compound & space group & system & observed & theory & remark & result \\
\hline
copper diphosphide & P21/c & structure relaxed at the r²SCAN level & band gap 1.51 eV (optical absorption edge at room temperature) & G0W0 and the Wannier-Mott model, for the lowest exciton, which may be dark or indirect & with the binding by the Wannier–Mott model & calculated Eg^opt 1.42 eV \\
Li3TlTiS4 & P-43m & Mg substitutional on Li (Mg_{Li}), at the defect's most favorable μ limit & - & r2SCAN+rVV10 with HSE06 band edges & further charges may be stable & formation energy at the VBM for charge state -1 4.65 eV \\
Cu3NbS4 (110)/Ge2ON2 (110) & - & - & - & r2SCAN+rVV10 & - & ideal work of separation (W_sep) 0.71 J m⁻²; potential step due to the interface dipole 0.76 eV \\
Co3Cr3Te2O16 & Cm & - & - & r2SCAN+U & - & conduction-band effective mass 4.10 m_0 \\
Sn5TeSe4 & C2/m & mobile holes (h⁺) & - & r2SCAN + spin-orbit coupling & The undoped crystal's own electrons and holes change the coefficient by 10 μV/K or more up to 10¹⁸ per cm³ at 300 K, up to 10¹⁹ at 600 K and up to 10²⁰ at 900 K, and the second set's often at heavier doping and lower temperature too. Those values, of which some even have their sign reversed, hang on the gap, and on giving electrons and holes the same relaxation time. r2SCAN usually makes a gap too narrow. HSE06 gives these bands a gap of 0.14 eV & maximum power factor divided by relaxation time at 300 K 29 ×10¹⁰ W/(m K² s); maximum power factor divided by relaxation time at 600 K 75 ×10¹⁰ W/(m K² s); maximum power factor divided by relaxation time at 900 K 120 ×10¹⁰ W/(m K² s) \\
I4/mmm Bi2O2Se(103) on F-43m GaP(110) & - & - & - & r2SCAN+rVV10 with HSE06 band edges & this method missed its lab check & electron barrier from GaP into Bi2O2Se -1.56 eV \\
TiTa3Nb & C2/m & - & - & r²SCAN & - & universal elastic anisotropy (AU) 0.14 \\
PuOs3B2 & P6/mmm & - & - & r²SCAN & - & electric field gradient Vzz at Os 18.6 ×10²¹ V/m²; EFG asymmetry parameter η at the Os site 0.45; abs(CQ) for Os 387 MHz; highest-frequency Os NQR line 200 MHz \\
K2AuAsI6 & R3 & 197Au Mössbauer spectrum & - & r2SCAN+rVV10 & - & quadrupole splitting (QS) at the Au site 4.75 mm/s; electric field gradient Vzz at Au 44.8 ×10²¹ V/m²; EFG asymmetry parameter η at the Au site 0.00 \\
BaSrCa2Au & P4/mmm & 197Au Mössbauer effect & - & r²SCAN & - & quadrupole splitting (QS) at the Au site 2.15 mm/s; electric field gradient Vzz at Au 20.3 ×10²¹ V/m²; EFG asymmetry parameter η at the Au site 0.00 \\
Ag9O2F14 & P1 & - & - & r2SCAN+rVV10 & - & ⟨q_Bader⟩(Ag) 1.21 e; ⟨q_Bader⟩(O) -0.80 e; ⟨q_Bader⟩(F) -0.66 e \\
TlHgAuS2 & P2/c & 197Au Mössbauer effect & - & r2SCAN+rVV10 & - & quadrupole splitting (QS) at the Au site -5.83 mm/s; electric field gradient Vzz at Au -54.8 ×10²¹ V/m²; EFG asymmetry parameter η at the Au site 0.12 \\